| crystal | symmetry | system | lab value | theory | remark | result |
|---|---|---|---|---|---|---|
| LaRh2Si2C | No. 139 | - | - | r²SCAN | without LO-TO splitting | highest optical phonon frequency at Γ 1042 cm^-1 |
| ordered Sr0.2Ca0.8O | No. 12 | -1.6% biaxial strain in the (001) plane | - | r²SCAN | without LO-TO splitting | highest optical phonon frequency at Γ 483 cm^-1 |
| NaCl-type GaTe | - | -2% uniaxial strain along [111] | unstrained GaTe (C2/m): highest zone-centre phonon 284 cm⁻¹ (Raman scattering) | GGA-PBEsol | without LO-TO splitting | highest optical phonon frequency at Γ 96 cm^-1 |
| GaB3N4 | No. 6 | - | - | r²SCAN | - | calculated density 4.217 g/cm³; avg. NN distance rNN 1.540 Å; length of lattice vector a 4.526 Å; lattice parameter b 2.620 Å; c lattice constant 5.316 Å; conventional unit cell angle β 98.76 deg |
| Pb3S2Se | No. 63 | - | - | r²SCAN | - | length of lattice vector a 6.058 Å; lattice parameter b 18.09 Å; c lattice constant 6.057 Å; calculated density 7.653 g/cm³; avg. NN distance rNN 2.973 Å |
| Sc6Bi2SbS3 | No. 12 | - | - | AM05 | - | density of states N(E) averaged over approximately EF ± 0.4 eV 0.548 states/eV per atom; energy of mixing ΔE_mix (reference states: Sc2BiS and Sc2SbS, both in space group R-3m) 3.058 meV/atom |
| MgZnGe2O6 | No. 146 | - | - | GGA-PBEsol | doubtful | orientationally averaged effective hole mass (harmonic average) 2.174 m0 |
| ordered Ga0.25Al0.75Sb | No. 25 | - | - | PBEsol+SOC | - | theoretical bandgap energy 0.50 eV |
| KHClI | No. 6 | at 8 GPa | - | DD-r²SCANH | - | theoretical bandgap energy 5.50 eV |
| ordered In0.5Al0.5N | No. 166 | +1.6% biaxial strain in the (11-20) plane | In0.5Al0.5N (alloy, wurtzite, P63mc): optical gap 2.56 eV (film, sputtered on sapphire, degenerate n-type 10^20-10^21 cm-3, Burstein-Moss shifted) | GGA-PBEsol | - | theoretical bandgap energy 1.71 eV |
| BaAlP2O8 | P-3m1 | - | - | GGA-PBEsol | - | density of states N(E) averaged over approximately EF ± 0.4 eV 0.501 states/eV per atom |
| WZnAl2 | No. 119 | -1% biaxial strain in the (001) plane | - | PET-OMat-S (machine-learned potential) | - | softest optical mode frequency at q = 0 (negative if unstable) 133.9 cm^-1 |
| V4SiGe3 | R3 | - | - | HSE | - | theoretical bandgap energy 0.00 eV |
| CaCu4P2 | No. 166 | - | - | optB88-vdW | - | density of states N(E) averaged over approximately EF ± 0.2 eV 0.196 states/eV per atom |
| Ti3RuAl2 | No. 123 | - | - | SevenNet-0 (machine-learned potential) | - | volume 15.8 Å³ per atom |
| RbNa2P | Pmmn | - | - | HSE | - | volume 30.0 Å³ per atom |
| Ti2CuGe | No. 123 | -0.5% biaxial strain in the (001) plane | - | optPBE-vdW | - | softest optical mode frequency at q = 0 (negative if unstable) 119.0 cm^-1 |
| NbRh5 | No. 65 | +2.4% biaxial strain in the (001) plane | - | r²SCAN | - | length of lattice vector a 3.942 Å; lattice parameter b 11.78 Å; c lattice constant 3.778 Å; calculated density 11.50 g/cm³; avg. NN distance rNN 2.710 Å; min. Nb–1NN distance 2.730 Å |
| CsSiH3 | P21/m | - | - | r²SCAN | - | theoretical minimum direct energy gap 2.470 eV |
| Pt2AgB | No. 65 | - | - | GGA-PBEsol | - | formation energy per atom -0.03 eV per atom |
| Ti3Ta3Al2C4 | No. 164 | - | - | PBEsol+DMFT | - | max. long-lived d moment (PM state) 0.000 μ_B; largest instantaneous d-electron local moment 1.533 μ_B; quasiparticle mass enhancement factor m*/mb 1.052 |
| YGaF6 | Fm-3m | - | - | TASK | - | theoretical minimum direct energy gap 10.14 eV |
| Mn2SnS4 | Cmmm | +2.25% shear strain between [010] and [100] | - | OFR2 | - | net magnetic moment μ 0.00 Bohr magnetons per atom |
| ordered PbSe0.2Te0.8 | No. 12 | +3% biaxial strain in the (010) plane | - | HSE | - | volume 34.8 Å³ per atom |
| SnZn3Se2STe | No. 8 | - | - | r²SCAN | - | average electron effective mass 0.27 m0 |
| SrCuSb | No. 187 | - | - | LDA | - | softest optical mode frequency at q = 0 (negative if unstable) 82.67 cm^-1 |
| ScV2B6 | No. 191 | - | - | GGA-PBEsol | - | intrinsic resistivity at 300 K 9.8 μΩ·cm |
| LN-type ZnTiO3 | - | +1.6% uniaxial strain along [1-100] | - | GGA-PBEsol | - | softest optical mode frequency at q = 0 (negative if unstable) 119.5 cm^-1; average high-frequency dielectric constant 6.168; polarization-averaged long-wavelength refractive index 2.483 |
| Fe3Rh | No. 221 | - | - | r²SCAN | not the ground state | calculated density 8.680 g/cm³; avg. NN distance rNN 2.635 Å; length of lattice vector a 3.726 Å; average nearest-neighbor distance at the 12-coordinate Fe site 2.635 Å |
| BaCoNiP2 | No. 119 | - | - | r²SCAN+rVV10 | - | formation energy per atom -0.88 eV per atom |
| La4Pt2Cu5Ag | No. 42 | - | - | r²SCAN | - | Ag–neighbour distance averaged over the 3 closest atoms 2.643 Å |
| LaNiAs | No. 194 | - | - | vdW-DF-cx | - | softest optical mode frequency at q = 0 (negative if unstable) 58.02 cm^-1 |